Computed values

[hybrid DFT (HSE06)] titanite-type CaGe2O5 in C2/c, Cd substitutional on Ca, Cd doping level: 25%: theoretical widest gap near the Fermi level = 4.319 eV, theoretical gap between filled and empty levels = 4.319 eV
[BEEF-vdW] Ga7Te10 in R32, Au substitutional on Te (site 2 of 5), 1/20 substitution: theoretical widest gap near the Fermi level = 0.721 eV, theoretical gap between filled and empty levels = 0.000 eV
[r2SCANh] Li2TlI3 in P-4m2, Cd substituting for Tl, 1 in 4: theoretical widest gap near the Fermi level = 1.428 eV, theoretical gap between filled and empty levels = 0.974 eV, net spin moment of the cell = 1 μB, largest spin moment on one atom = 0.355 μB
[DD-r2SCANH] AgRhF4 in P21/c: theoretical widest gap near the Fermi level = 2.935 eV, theoretical gap between filled and empty levels = 2.935 eV
[HISS] Sr3ZnPtO6 in R-3c, Cu substituting for Zn, 1 in 4 (remark: doubtful): theoretical widest gap near the Fermi level = 4.163 eV
[WC] Rb2MoOBr5 in I4mm: theoretical widest gap near the Fermi level = 0.534 eV, theoretical gap between filled and empty levels = 0.534 eV
[AM05] CuHfNS in R-3m, Se substitutional on S, 1/8 substitution: theoretical widest gap near the Fermi level = 0.789 eV, theoretical gap between filled and empty levels = 0.789 eV
[DFT (PBEsol)] KTl2TaSe4 in I-42m, Cd substituting for Tl, 25% Cd (remark: doubtful): theoretical widest gap near the Fermi level = 0.607 eV
[HSE06+D3(BJ)] In3GaTeSe3 in Pmn21: theoretical widest gap near the Fermi level = 1.182 eV, theoretical gap between filled and empty levels = 1.182 eV
[r2SCAN+rVV10] Sr3Hf3HO8 in I4/mcm, middle pair (remark: doubtful: the cell's symmetry or starting geometry may have kept it from a lower structure): theoretical widest gap near the Fermi level = 4.061 eV, theoretical gap between filled and empty levels = 0.000 eV
[hybrid DFT (HSE06)] monoclinic LaNbO4, Y substitutional on Nb, 1/4 substitution: theoretical widest gap near the Fermi level = 3.322 eV, theoretical gap between filled and empty levels = 1.687 eV, net spin moment of the cell = 2 μB, largest spin moment on one atom = 0.809 μB [measured: undoped LaNbO4 (monoclinic fergusonite, C2/c): band gap = 4.35 eV (powder, UV-vis diffuse reflectance)]
[PBEsol+U] BeZnSn2As4 in I-4: theoretical widest gap near the Fermi level = 0.453 eV, theoretical gap between filled and empty levels = 0.453 eV
[r2SCAN+D3(BJ)] Bi3SbSeTe5 in Cm, neutral Bi vacancy (site 2 of 3), 30-atom supercell (remark: doubtful: the moment doesn't fit the electron count, so bands are partly filled on this k-mesh): theoretical widest gap near the Fermi level = 0.577 eV, theoretical gap between filled and empty levels = 0.000 eV
[PBEsol+SOC] RbTlI2 in R3m, Pb substituting for Tl, 1 in 7: theoretical widest gap near the Fermi level = 1.920 eV, theoretical gap between filled and empty levels = 0.200 eV
[r2SCAN+D3(BJ)-ATM] delafossite CuInO2 in R-3m, Si substitutional on O, 1/26 substitution: theoretical widest gap near the Fermi level = 0.650 eV, theoretical gap between filled and empty levels = 0.650 eV
[DFT (r2SCAN)] ZnSiO3 in Pnc2: theoretical widest gap near the Fermi level = 3.564 eV, theoretical gap between filled and empty levels = 3.564 eV
[OFR2] sphalerite ZnSe, Mn substitutional on Zn, 1/16 substitution: theoretical widest gap near the Fermi level = 1.267 eV, theoretical gap between filled and empty levels = 1.267 eV [measured: undoped ZnSe (F-43m): band gap = 2.58 eV (298 K)]
[SCAN] SnPtO4, two-dimensional crystal: theoretical widest gap near the Fermi level = 2.608 eV, theoretical gap between filled and empty levels = 2.608 eV
[hybrid DFT (HSE06)] α-cristobalite SiO2 in P41212, Nb substitutional on Si, Nb doping level: 12.5% (remark: doubtful: the cells may differ in a second way, such as a distortion that only some of them made, so their differences needn't come from the stated change): theoretical widest gap near the Fermi level = 3.569 eV, theoretical gap between filled and empty levels = 2.865 eV [measured: undoped SiO2 (phase not stated): band gap = 9.0 eV (300 K)]
[DFT (r2SCAN)] chalcopyrite CuAlS2, Pb substitutional on Al, 1/8 substitution: theoretical widest gap near the Fermi level = 1.719 eV, theoretical gap between filled and empty levels = 0.000 eV [measured: undoped CuAlS2 (chalcopyrite, I-42d): band gap = 3.5 eV]
[HSE06+D3(BJ)] δ-GaSe in P63mc: theoretical widest gap near the Fermi level = 1.878 eV, theoretical gap between filled and empty levels = 1.878 eV [measured: GaSe (P63mc): band gap = 2.3 eV (film, 3 layers, 77 K, scanning tunnelling spectroscopy)]
[DFT (r2SCAN)] Cd8S4SeTe3 in Pm: theoretical widest gap near the Fermi level = 0.589 eV, theoretical gap between filled and empty levels = 0.589 eV
[GW (G0W0@r2SCAN)] Zn2GaNO2 in Cmc21: theoretical widest gap near the Fermi level = 2.102 eV, theoretical gap between filled and empty levels = 2.102 eV
[EV93] In7GaSe7S in Pm, neutral In vacancy (site 6 of 7), 32-atom supercell: theoretical widest gap near the Fermi level = 1.045 eV, theoretical gap between filled and empty levels = 0.000 eV